DFT results

r2SCAN gives a F(O)-V(Sn) pair in rutile SnO2 (P42/mnm, no. 136) (remark: F_O–v_Sn can rearrange into a lower defect) a metastable (-/2-) CTL above the VBM of 0.93 eV.

r2SCAN with HSE06 band edges predicts that the point defect Cl(O) in bodieite (Bi2SO10Te2) (at (0.2, 0.27, 0.62), Wyckoff 8f, defect E_form minimized over allowed chemical potentials) (remark: further charges may be stable) has a ΔEf(q = +1) with the Fermi energy at the VBM of -1.09 eV, a ΔEf(q = 0) with the Fermi energy at the VBM of 1.97 eV and a ΔEf(q = -1) with the Fermi energy at the VBM of 5.36 eV.

r2SCAN+rVV10 gives Al(OH)2Br·2H2O(010) surface (C2/c, no. 15) (top layer 2 H, then 2 O) an E_surf of 0.3 J/m².

r2SCAN+rVV10 gives RhSeI (P21/m, no. 11) a minimum rhodium–selenium bond distance d_min of 2.43 Å and a minimum rhodium–iodine bond distance d_min of 2.74 Å.

r2SCAN with HSE06 band edges gives the point defect Cl(O) in Au2CaO4 (I41/a, no. 88) a (+/0) CTL above the VBM of 2.50 eV, a (+/0) CTL below the CBM of 0.85 eV, a (0/-) CTL above the VBM of 2.89 eV and a (0/-) CTL below the CBM of 0.46 eV.

r2SCAN with HSE06 band edges gives the point defect Si(Ga) in chalcopyrite GaAgSe2 (remark: further charges may be stable) a (+/0) CTL above the VBM of 1.39 eV and a (+/0) CTL below the CBM of 0.01 eV.

r2SCAN gives C on O's site next to N on O's site in beta-Ga2O3 (C2/m) (remark: the host may rearrange around C_O(+2)) an association energy (positive = bound) for C(O)²⁺ + N(O)⁻ -> (C(O)–N(O))⁺ of 2.77 eV.

r2SCAN predicts that CoMnHf2(100) surface (P4/mmm, no. 123) (top layer 2 Hf, then MnCo) has a WF of 3.9 eV.

HSE06 predicts that the (010) surface of K2SrCu(NO2)6 (Fmmm) (ending in N over K2O4, from the bulk band edges) has a conduction band minimum below the vacuum level of 3.5 eV.

r2SCAN with HSE06 band edges predicts that the point defect Sc(Ti) in TiSc2CaO6 (R3, no. 146) (remark: further charges may be stable) has a PL FWHM (300 K, electron capture, initial charge 0) of 0.71 eV.

HSE06 gives the point defect As(i) in B-Ta2O5 (C2/c, no. 15) (remark: further charges may be stable) a (5+/3+) CTL above the VBM of 2.72 eV, a (5+/3+) CTL below the CBM of 1.98 eV, a (3+/-) CTL above the VBM of 3.67 eV and a (3+/-) CTL below the CBM of 1.03 eV.

r2SCAN with HSE06 band edges predicts that S vacancy in Al4C2SeS (I-4) (remark: further charges may be stable) has a (2+/+) CTL above the VBM of 1.47 eV, a (2+/+) CTL below the CBM of 0.82 eV, a (+/0) CTL above the VBM of 1.70 eV and a (+/0) CTL below the CBM of 0.59 eV.

r2SCAN predicts that hexagonal La(OH)3 (P63/m) has a minimum oxygen–hydrogen bond distance d_min of 0.96 Å and a minimum lanthanum–oxygen bond distance d_min of 2.55 Å.

r2SCAN predicts that FeCo3S4(100) surface (P-43m, no. 215) (top layer half a plane of Co, then 2 S) has a scalar surface stress ½ Tr f (positive if tensile) of -0.4 N/m.

r2SCAN with HSE06 band edges predicts that the point defect C(P) in chalcopyrite Ga0.5Al0.5P has a (0/-) CTL above the VBM of 0.08 eV and a (0/-) CTL below the CBM of 2.20 eV.

r2SCAN predicts that the neutral point defect V(Ag) in tetragonal GaAgS2 (Ag-rich regime) has an energy of formation with atoms fixed at their unrelaxed positions of 1.25 eV.

r2SCAN+rVV10 gives Pb2Bi2Se5 (P-3m1) an exfoliation energy of 18.7 meV Å⁻², an energy cost per atom of exfoliating a layer of 32 meV atom⁻¹ and a monolayer IP of 5.97 eV.

r2SCAN gives the neutral point defect V(Si) in C-type Lu2Si2O7 (Si-rich regime) an energy of formation with atoms fixed at their unrelaxed positions of 16.95 eV.

HSE06 gives Zn on In's site next to Zn on In's site in zinc-blende InP (F-43m) (remark: the host may rearrange around Zn_In–Zn_In(0)) an association energy (positive = bound) for Zn(In)⁻ + Zn(In)⁻ + 2 h⁺ -> (Zn(In)–Zn(In))⁰ of 0.17 eV.

PBE0 predicts that a N(O)-S(O) pair in α-quartz SiO2 (P3221, no. 154) (remark: the host may rearrange around N_O–S_O(+2)) has an association energy (positive = bound) for N(O)⁺ + S(O)⁺ -> (N(O)–S(O))²⁺ of 1.64 eV.

r2SCAN with HSE06 band edges gives the point defect Si(Sb) in NdBa2SbO6 (R-3, no. 148) (remark: further charges may be stable; 4f levels left out) a (0/-) CTL above the VBM of 1.52 eV and a (0/-) CTL below the CBM of 4.20 eV.

r2SCAN+rVV10 predicts that InBiSe3 (Pnma, no. 62) has a calculated minimum direct energy gap of 1.55 eV and a calculated fundamental gap including spin–orbit effects of 1.00 eV. In experiments on InBiSe3 (alloy, R-3m), the band gap is 0.85 eV (film, optical).

HSE06 predicts that the point defect V(Si) in RuSi4P4 (P1, no. 1) (1a site at (0.84, 0.97, 0.69)) (remark: further charges may be stable) has a (2-/3-) CTL above the VBM of 2.00 eV and a (2-/3-) CTL below the CBM of 0.24 eV.

r2SCAN+rVV10 predicts that the neutral point defect V(Se) in Zn2Cd2TeSe3 (C2, no. 5) (2b lattice site, (x, y, z) = (0, 0.74, 0.5), Se-rich chemical potential limit) has an energy of formation with atoms fixed at their unrelaxed positions of 4.18 eV and a change in total magnetic moment of 0.0 μB.